Calculated properties

DFT (r2SCAN) predicts that SrFeO4 [I41/a] (remark: without scattering by spins) has a lattice thermal conductivity along the a axis at 300 K from the Boltzmann transport equation with r2SCAN of 2.26 W/m·K, a κL along b at 300 K (r2SCAN, phonon BTE) of 2.26 W/m·K, a lattice contribution to the c-axis thermal conductivity at 300 K from Boltzmann transport theory at the r2SCAN level of 1.42 W/m·K, an average LTC at 300 K excluding isotope scattering, from r2SCAN Boltzmann transport calculations of 1.98 W/m·K and a LTC in the direction of easiest heat flow at 300 K from the phonon Boltzmann equation at the r2SCAN level of 2.26 W/m·K. r2SCAN+U gives Dy2NiTcO6 [P21/c, monoclinic] (remark: 4f moments left out) a maximum on-site magnetic moment of 1.65 Bohr magnetons, a magnetisation μ0M of 0.10 T and an energetic preference for ferromagnetism over the lowest-lying alternative ordering of -53 meV per magnetic atom. hybrid DFT (HSE06) predicts that Li2MnCrO4 [C2/m, monoclinic] has a calculated energy gap of 2.75 eV. In the lab, AgGaTe2 (I-42d) shows a band gap of 1.36 eV. G0W0 with the Wannier-Mott model (from r2SCAN) predicts that chalcopyrite AgGaTe2 (remark: with the binding by the Wannier-Mott model) has a calculated optical bandgap at the G0W0/BSE level of 1.22 eV. r2SCAN+rVV10 gives LaTeCl (111) [P4/nmm, tetragonal] a γ_surf of 0.60 J/m2. HSE06, of the electrons alone, at long wavelengths gives Li2MgGeTe4 [I-4, tetragonal] a linear birefringence of 0.091 and a refractive index of 2.408. DFT (r2SCAN) predicts that YCo2Ge2 (105) [I4/mmm, tetragonal] has a γ_surf of 1.43 J/m2. hybrid DFT (HSE06) gives AgMgGaTe3 [Cc, monoclinic] an average volume per atom of 31.9 Å3/atom. OFR2 predicts that SrAg2 [Imma, orthorhombic] has a formation energy of -0.27 eV/atom. Ziman's formula (on r2SCAN's electron-phonon coupling, with PBEsol's spin-orbit correction) gives Pt3Cu4Ag [Pmmm, orthorhombic] (spin-orbit: if heavy) a (1/ρ)(dρ/dT) of the phonon-limited resistivity at 300 K in r2SCAN with any SOC correction of 0.349 % per K. derived from Eliashberg theory (on r2SCAN's linear response, with PBEsol's spin-orbit correction) gives Hf2ZrO [Cc, monoclinic] a clean-limit depairing current density of 0.00 MA/cm². phonons alone in r2SCAN, at 300 K gives Nb3C2 [R-3m] (spin-orbit: if heavy) an electron-phonon resistivity ρe-ph at T = 300 K of 17.07 μΩ·cm and an electronic mean free path ℓ at T = 300 K from r²SCAN, with any spin–orbit coupling correction included of 7.6 nm. anisotropic Eliashberg theory in r2SCAN predicts that ScMoSi [Pnma, orthorhombic] has an anisotropic Eliashberg Tc (r2SCAN, with any spin-orbit correction) of 0.0 K. DFT (r2SCAN) predicts that SrCo2As2 [I4/mmm, tetragonal] has an incompressibility of 75 GPa. DFT (r2SCAN) gives Tc2Si [Pnma, orthorhombic] a theoretical density of 8.96 g/cm3, a ΔE vs. competing phases of 153 meV/atom, an energy of cohesion of 6.00 eV/atom and a DOS at EF of 0.77 per eV per atom. As measured, RhSbTe (pyrite type) has a density of 8.96 g/cm³ (298 K, X-ray density). r2SCAN+D4 gives RhSbTe [P213, cubic] a theoretical density of 8.83 g/cm3 and a ΔE vs. competing phases of -66 meV/atom.